Computed values

In2AlN2As (P3m1, No. 156) | r²SCAN | volume: 17.2 Å³ per atom
TaVSi (P4/nmm) | r²SCAN | density of states within about 0.2 eV of the Fermi level: 0.510 states/eV per atom | shear modulus (Hill average): 65.13 GPa | Young's modulus (Hill average): 177.7 GPa | elastic constant C11: 260.3 GPa | elastic constant C12: 257.0 GPa | elastic constant C13: 122.4 GPa
BeHg3Te4 (I-42m, No. 121) | r²SCAN | calculated smallest direct gap: 0.403 eV
EuCa2Sn4 (Immm) | MACE-MPA-0 (machine-learned potential) | shear modulus (Hill average): 14.68 GPa | Young's modulus (Hill average): 38.72 GPa | Poisson's ratio (Hill average): 0.319 | longitudinal speed of sound in a polycrystal: 3.185 km/s | transverse speed of sound in a polycrystal: 1.643 km/s | elastic Debye temperature: 174.7 K
HfWZr2Si4 (Pmm2) | HSE (remark: without LO-TO splitting) | highest zone-center phonon: 399 cm⁻¹
C23H12F3NO6S4 (P-1, No. 2), P = 2 GPa | LDA (remark: doubtful: the cell isn't fully relaxed) | hole mass (harmonic mean over directions): 2.837 m_e
Al2B6N5P3 (P3m1, No. 156), uniaxial strain ε = +2% along [1-100] | LDA (remark: doubtful: the gap is so narrow that the bands may be crossed or inverted) | calculated band gap: 0.13 eV
SrBi2S4 (Cmcm, No. 63) | r²SCAN (remark: doubtful: two programs disagree under PBEsol) | extinction coefficient at 589 nm: 0.244
N-Nb2O5 (C2/m), -3.6% biaxial strain in the (001) plane | r2SCAN+rVV10 | volume: 13.2 Å³ per atom; vs measured: unstrained Nb2O5 (C2/c): volume 11.91 Å³/atom (diffraction)
TiB4 (Immm, No. 71) | r²SCAN | density of states within about 0.2 eV of the Fermi level: 0.238 states/eV per atom
UBi2 (P4/nmm, No. 129) | HISS (remark: not the ground state) | calculated band gap: 0.00 eV; vs measured: band gap 0 eV (a metal, no gap)
C14H12N2S4 (P-1, No. 2), P = 4 GPa | MACE-MPA-0+D3(BJ) (machine-learned potential) | volume: 9.8 Å³ per atom
Nb4Mo2Si3Ge (Immm, No. 71) | HSE (remark: doubtful: it includes the strain energy of another functional's geometry) | formation energy: -0.58 eV per atom
CoNi2Ga3 (P4/mmm, No. 123) | GGA-PBEsol | volume: 11.7 Å³ per atom
V2CoNiSi2 (P-4m2, No. 115), (001) in-plane biaxial strain of +1%, no out-of-plane cell relaxation | mBEEF (remark: doubtful) | magnetic moment: 0.17 μB per atom
TeO3 (P-42_1c, No. 114), P = 2 GPa | r2SCAN+D3(BJ) | volume: 11.7 Å³ per atom; vs measured: TeO3 (R-3c) at ambient pressure: volume 11.27 Å³/atom (diffraction)
La4Al2O (I4/mmm, No. 139) | HSE | calculated band gap: 0.00 eV
InAl3N2Sb2 (Cmm2, No. 35) | r²SCAN | volume: 19.5 Å³ per atom
SrMn2Al9 (P6/mmm, No. 191) | GGA-PBE | volume: 18.4 Å³ per atom
wolframite-type GaTaO4 (P2/c, No. 13) | MACE-MPA-0+D3(BJ) (machine-learned potential) | lowest optical phonon at the zone centre (negative if imaginary): 110.6 cm⁻¹
C12H4Br4O2 (P2_1/c, No. 14) | r2SCAN+D3(BJ) (remark: without LO-TO splitting) | highest zone-center phonon: 3223 cm⁻¹
CdSb2 (Pa-3, No. 205) | HSEsol | density of states within about 0.4 eV of the Fermi level: 0.538 states/eV per atom
C18H12Cl4 (P-1, No. 2) | LDA | electron effective mass: 0.57 electron masses
Ni6AgCu (C2/m, No. 12) | GGA-PBEsol | mean distance from the Ni site to its 12 nearest neighbours: 2.517 Å